Calculated properties

| Formula | Space group | Case | Theory | Remark | EA [eV] | measured |
|---|---|---|---|---|---|---|
| RhTeCl | C2/m | atomically thin sheet, 3 layers | rVV10 | - | 4.64 | - |
| Mg2SeTe | I-42d | (110) surface, 13.1 Å film | DFT-HSE06 | - | 3.12 | - |
| CaZrP₂ (calcium zirconium phosphide) | - | thin (112̄0)-oriented layer, about 9 Å thick (on the ordered crystal's own axes), with Ba for the outermost Ca | BEEF-vdW | - | 3.41 | - |
| GeTe | R3̄m | atomically thin sheet, 2 layers | r2SCAN+SOC | - | 3.91 | GeTe (R3m): electron affinity 4.2 eV (2e+20 carriers per cm³, from Al-Al2O3-GeTe junction, tunnelling) |
| Sr2SnI6 | C2/m | sheet, 1 layer | HSE06+D3 | - | 3.41 | - |
| MgCdS2 | - | (010) film, about 13 Å thick | DFT-PBEsol | - | 4.16 | - |
| VCu₃O₆ (vanadium copper oxide) | Cmc2₁ | (100)-oriented surface, 7.9 Å film | HSEsol | - | 6.03 | - |
| Ga2O3 | Pbcn | (100) surface, 3.7 Å film | DFT-r2SCAN | - | 4.43 | Ga2O3 (C2/m): electron affinity 4 eV (single crystal, (100) face, photoemission spectroscopy) |
| Sn₂Pb₃Se₂Te₃ | R3m | (112̄0)-oriented surface, 6.6 Å film | DFT-r2SCAN | - | 3.92 | - |
| Mg₂MnSe₃ (magnesium manganese selenide) | Imm2 | (100)-oriented surface, 8.4 Å film | HSE12 | not the ground state | 3.08 | - |
| La₂Y₄Sn₃O₂ (lanthanum yttrium tin oxide) | I4/mmm | (101)-oriented surface, 9.1 Å film | MS1 | - | 2.53 | - |
| ZrGe₂O₆ | P3̄1m | (101̄0)-oriented surface, 12.7 Å film | DFT-r2SCAN | - | 4.05 | - |